- Ga4InCuTe8 (space group P-42m): r2SCAN+rVV10 mean atomic volume 30.5 A^3/atom
- NpBrClF (space group R3m): r2SCAN+rVV10 mean atomic volume 24.5 A^3/atom
- K7OI4 (space group C2/m): r2SCAN+rVV10 mean atomic volume 41.7 A^3/atom
- Ho2SiI2 (space group R-3m): r2SCAN+rVV10 mean atomic volume 31.6 A^3/atom
- InIrTb4 (space group F-43m): r2SCAN meta-GGA mean atomic volume 26.6 A^3/atom
- Cd3Na2Si3O10 (space group C2/c): r2SCAN meta-GGA mean atomic volume 12.8 A^3/atom; vs experiment: volume = 12.68 Å³/atom (diffraction)
- C28H28Br2N2O12 (space group P-1): r2SCAN+rVV10 mean atomic volume 9.7 A^3/atom
- BaNiScSe3 (space group C2/m): r2SCAN meta-GGA mean atomic volume 23.9 A^3/atom
- C16H12N2O2 (space group P21/c): r2SCAN+rVV10 mean atomic volume 8.9 A^3/atom
- Zr5Re24 (space group I-43m): r2SCAN meta-GGA mean atomic volume 15.9 A^3/atom; vs experiment: volume = 15.47 Å³/atom (diffraction)
- IrScAcO6 (space group P312): r2SCAN meta-GGA mean atomic volume 14.6 A^3/atom
- Rb2MoSe3 (space group C2/m): r2SCAN+rVV10 mean atomic volume 34.0 A^3/atom
- Ga3Ir2Ru (space group Cmmm): r2SCAN meta-GGA mean atomic volume 13.7 A^3/atom
- Zn2MoHf2 (space group Cmmm): r2SCAN meta-GGA mean atomic volume 17.7 A^3/atom
- Ni7Ti3 (space group P-1): r2SCAN meta-GGA mean atomic volume 11.9 A^3/atom
- PtNi2Ge (space group P4/mmm): r2SCAN meta-GGA mean atomic volume 12.5 A^3/atom